Computed values

With r2SCAN+rVV10, we obtain for Hf2TiO6 (Pbcn) a volume of 11.3 Å³ per atom.
With r2SCAN+rVV10, we obtain for intermetallic TaW<sub>7</sub> (P4/mmm) a volume of 16.0 Å³ per atom.
As measured, CaZn2P2 (P-3m1) has a volume of 19.31 Å³/atom (diffraction). Calculations on calcium zinc phosphide (CaZn<sub>2</sub>P<sub>2</sub>) (P-3m1) with DFT-r2SCAN yield a volume of 19.0 Å³ per atom.
Calculations on intermetallic Ca<sub>3</sub>In (P6<sub>3</sub>/m) with DFT-r2SCAN yield a volume of 34.4 Å³ per atom.
With r2SCAN+rVV10, we obtain for silver indium gallium selenide (Ag<sub>2</sub>InGaSe<sub>4</sub>) (I-4) a volume of 26.0 Å³ per atom.
Calculations on intermetallic GdRhIn<sub>2</sub> (Cmcm) with DFT-r2SCAN yield a volume of 21.9 Å³ per atom.
With r2SCAN+rVV10, we obtain for scandium indium sulfide (Sc<sub>3</sub>InS<sub>6</sub>) (C2/c) a volume of 21.6 Å³ per atom.
In the lab, GeRh (Pnma) shows a volume of 15.01 Å³/atom (diffraction). With DFT-r2SCAN, we obtain for FeSi-type GeRh a volume of 14.8 Å³ per atom.
In the lab, CuO2Rh (R-3m) shows a volume of 11.71 Å³/atom (diffraction). With DFT-r2SCAN, we obtain for delafossite CuO<sub>2</sub>Rh (R-3m) a volume of 11.7 Å³ per atom.
Calculations on Cs<sub>2</sub>GeO<sub>12</sub>Te<sub>3</sub> (R-3m) with DFT-r2SCAN yield a volume of 14.2 Å³ per atom.
Calculations on CrO<sub>6</sub>TeTl (P-31c) with r2SCAN+U yield a volume of 12.1 Å³ per atom.
Calculations on beryllium zinc tin arsenide (BeZnSn<sub>2</sub>As<sub>4</sub>) (I-4) with DFT-r2SCAN yield a volume of 23.7 Å³ per atom.